Computed values

Q: What does DFT (PBEsol) give for Sr₂Sc₂O₂S₃ [C2/m, monoclinic]?
A: The average volume per atom is 19.2 Å3/atom.

Task: estimate the DFT (PBEsol) result for Ag₅In [P-6m2, hexagonal].
Answer: average volume per atom 17.7 Å3/atom

Q: What does r2SCAN meta-GGA give for LiCu2Ni [P4/mmm]?
A: The average volume per atom is 11.1 Å3/atom.

Task: estimate the r2SCAN meta-GGA result for Rb₃AuI₂ [I4/mmm, tetragonal].
Answer: average volume per atom 48.3 Å3/atom

Q: What does HSE06 hybrid DFT give for BeAg₂TiSe₄ [I-4, tetragonal] (under 1 GPa)?
A: The average volume per atom is 23.0 Å3/atom.

Task: estimate the r2SCAN meta-GGA result for Zn₄SSe₃ [P3m1, trigonal] (under 1.5 GPa).
Answer: average volume per atom 21.5 Å3/atom

Task: estimate the DFT (PBEsol) result for ScGe [P2₁/m, monoclinic].
Answer: average volume per atom 18.6 Å3/atom

Task: estimate the PET-MAD-S 1.6 (machine-learned potential) result for W₈Hg [I4/mmm, tetragonal].
Answer: average volume per atom 16.5 Å3/atom

Q: What does PET-OMat-S+D3(BJ) (machine-learned potential) give for CaSiN₂ [I-42d, tetragonal]?
A: The average volume per atom is 11.9 Å3/atom.
In the lab, CaSiN2 (Pbca) shows a volume of 12.11 Å³/atom (150 K, diffraction).

Q: What does r2SCAN meta-GGA give for In3Ga2AlSb6 [Pmm2]?
A: The average volume per atom is 32.0 Å3/atom.

Task: estimate the DFT-LDA result for TiHfNiAu [P4mm, tetragonal].
Answer: average volume per atom 15.3 Å3/atom

Task: estimate the r²SCAN+SOC result for VTa₂Nb₂ [C2/m, monoclinic].
Answer: average volume per atom 17.1 Å3/atom